1. orthorhombic FePt₂Ni (space group Cmmm, orthorhombic): PET-OMat-S (machine-learned potential) formation energy -0.19 eV per atom
2. rhombohedral InGa₄N₃As₂ (space group R3m, rhombohedral): AM05 (remark: doubtful: it includes the strain energy of another functional's geometry) formation energy -0.08 eV per atom
3. trigonal CrTiWN₃ (space group P3̄m1, trigonal): PET-OMat-S (machine-learned potential) elastic constant C44 93.43 GPa, Poisson's ratio (Hill average) 0.361, longitudinal speed of sound in a polycrystal 6.536 km/s, transverse speed of sound in a polycrystal 3.046 km/s, elastic Debye temperature 481.3 K
4. CsLaMoO5 (space group P4/nmm), at 3 GPa: revTPSS calculated smallest direct gap 3.300 eV
5. tetragonal TaSbO₅ (space group I4mm, tetragonal), under 2.5 GPa: PBE volume 18.7 Å³ per atom
6. 2H-chromium diselenide: GW (G₀W₀@PBE) calculated band gap 0.88 eV; vs observed: CrSe2 (1H (trigonal prismatic) monolayer, P63/mmc): band gap 0.75 eV (monolayer, film, nanostructure, scanning tunneling spectroscopy)
7. Ni3Sn2Sb2 (space group C2/m), +3% uniaxial strain along [001]: r2SCAN volume 18.3 Å³ per atom
8. orthorhombic ordered Sn₀.₇₅Si₀.₂₅Se₂ (space group Pmmm, orthorhombic): PBE density 5.166 g/cm³, mean distance to the nearest neighbour 2.627 Å, lattice constant a 3.919 Å, lattice constant b 9.079 Å, lattice constant c 9.179 Å, mean distance from the Se site to its first shell of neighbours 2.734 Å
9. cubic TlBi (space group Pm3̄m, cubic), under 1.5 GPa: PBEsol density of states within about 0.2 eV of the Fermi level 0.544 states/eV per atom, mean Fermi velocity 11.77 10⁵ m/s
10. hexagonal Ti₆GaAs (space group P6̄m2, hexagonal), (0001) in-plane biaxial strain of -2%: PBEsol lattice constant a 5.495 Å, lattice constant c 4.623 Å, density 5.932 g/cm³, mean distance to the nearest neighbour 2.716 Å, shortest distance from Ga to its first shell of neighbours 2.748 Å, longest distance from Ga to its first shell of neighbours 2.794 Å
11. orthorhombic PtAgCuAl (space group Pmmm, orthorhombic): PET-MAD-S 1.6 (machine-learned potential) shear modulus (Hill average) 54.58 GPa, Young's modulus (Hill average) 145.4 GPa, Poisson's ratio (Hill average) 0.332, longitudinal speed of sound in a polycrystal 4.376 km/s, transverse speed of sound in a polycrystal 2.196 km/s, elastic Debye temperature 301.2 K
12. CsCl-type rubidium chloride, (110) in-plane biaxial strain of +1.2%: RPBE energy relative to the unstrained cell 0.657 meV/atom, mean in-plane stress, positive in tension 0.222 GPa
13. In₃Ga₃Se₂STe₃, atomically thin sheet: PBEsol (remark: doubtful) electron affinity 4.51 eV
14. colquiriite lithium calcium aluminium fluoride: PBE density 2.862 g/cm³, mean distance to the nearest neighbour 1.910 Å, lattice constant a 5.080 Å, lattice constant c 9.761 Å, mean distance from the Al site to its 6 nearest neighbours 1.836 Å; vs observed: density 2.99 g/cm³ (trigonal, 300 K), a = 5.008, c = 9.643 Å
15. monoclinic ZnCd₅Se₅Te (space group Cm, monoclinic): PBEsol volume 28.1 Å³ per atom
16. orthorhombic Na₄AlVO₆ (space group F222, orthorhombic): HSE06 calculated band gap 2.92 eV
17. NbWReS₆, atomically thin sheet, biaxial strain ε∥ = +2.4%: r2SCAN hole mass (harmonic mean over directions) 2.426 m_e, energy relative to the unstrained cell 17.51 meV/atom, mean in-plane stress, positive in tension 3.880 N/m
18. tetragonal Co₂Pt₃Si₁₀ (space group I4/mmm, tetragonal): PBE (remark: doubtful: it includes the strain energy of another functional's geometry) formation energy -0.44 eV per atom
19. GeSe (germanium(II) selenide), atomically thin sheet, biaxial strain ε∥ = +1.5%: AM05 calculated smallest direct gap 1.279 eV
20. tetragonal Ca₄ZnO₅ (space group I4/mmm, tetragonal): rigid-ion Morse (force field) bulk modulus 123 GPa
21. rhombohedral WCoNiPdSi₈ (space group R3m, rhombohedral): PBE formation energy -0.21 eV per atom
22. rhombohedral AlBN₂ (space group R3m, rhombohedral), (0001) in-plane biaxial strain of +2%: GW (G₀W₀@PBE) calculated band gap 4.70 eV
23. α-Sn (space group Fd-3m): SCAN volume 34.8 Å³ per atom; vs observed: volume 34.19 Å³/atom (diffraction)
24. HfTiO4 (space group P-4m2): AM05 (remark: doubtful: it includes the strain energy of another functional's geometry) formation energy -3.26 eV per atom; vs observed: HfTiO4 (orthorhombic alpha-PbO2 type, disordered, Pbcn): formation enthalpy -2034 kJ/mol (powder, 298 K, oxide-melt solution calorimetry with tabulated oxide enthalpies)